Calculated properties

According to r2SCAN, orthorhombic CrNiP (Pnma, No. 62) has a volume of 11.8 Å³/atom.
According to r2SCAN, harmonic, monoclinic Na2Li3AuS3 (C2/m, No. 12) (element: Au) has a lowest optical phonon at Γ (negative if imaginary) by r2SCAN of 57 cm⁻¹, a highest phonon at Γ without the LO shift by r2SCAN of 416 cm⁻¹, a lowest phonon among the waves that double the cell (negative if imaginary) by r2SCAN of 38 cm⁻¹, a most imaginary phonon (negative, or 0 if there is none) by r2SCAN of 0 cm⁻¹, a top of the phonon spectrum by r2SCAN of 425 cm⁻¹ and a mean phonon frequency by r2SCAN of 220 cm⁻¹.
According to HSE06, monoclinic K3Mg2SbO6 (C2/m, No. 12) has a calculated band gap of 5.02 eV.
At the r2SCAN level, rhombohedral Li3Zr3N5 (R3m, No. 160) shows a net moment of 0.00 μB/atom.
At the r2SCAN+U level, tetragonal SrMo2O4 (I4_1/amd, No. 141) shows a largest atomic moment of 1.77 μB, a magnetisation of 0.00 T and a lead of parallel spins over the best other order of -42 meV per magnetic atom.
According to DD-r2SCANH with spin-orbit coupling, trigonal Rb2KSc(BO3)2 (P-3m1, No. 164) has an excess of the least direct gap over the band gap by DD-r2SCANH of 0.00 eV.
In the lab, VN (Fm-3m) shows a volume of 8.77 Å³/atom (diffraction). At the PBE level, VN (R-3m) shows a volume of 8.6 Å³/atom.
According to HSE06, tetragonal K2LiCuTe2 (P-4m2, No. 115) has a calculated band gap of 2.23 eV.
According to r2SCAN, monoclinic NaMgAlO3 (C2/m, No. 12) has a volume of 9.3 Å³/atom.
At the r2SCAN level, rhombohedral Th3PaO8 (R-3m, No. 166) shows an energy above competing phases of 7 meV/atom.
As measured, MnV2O6 (C2/m) has a volume of 11.39 Å³/atom (diffraction). At the r2SCAN+U level, monoclinic MnV2O6 (C2, No. 5) shows a volume of 17.4 Å³/atom.
According to r2SCAN, tetragonal LaCo2Ge2 (I4/mmm, No. 139) has a largest atomic moment of 1.15 μB, a magnetisation of 0.00 T, a size of the spin polarisation at Fermi level of 0.0 % and a lead of parallel spins over the best other order of -25 meV per magnetic atom.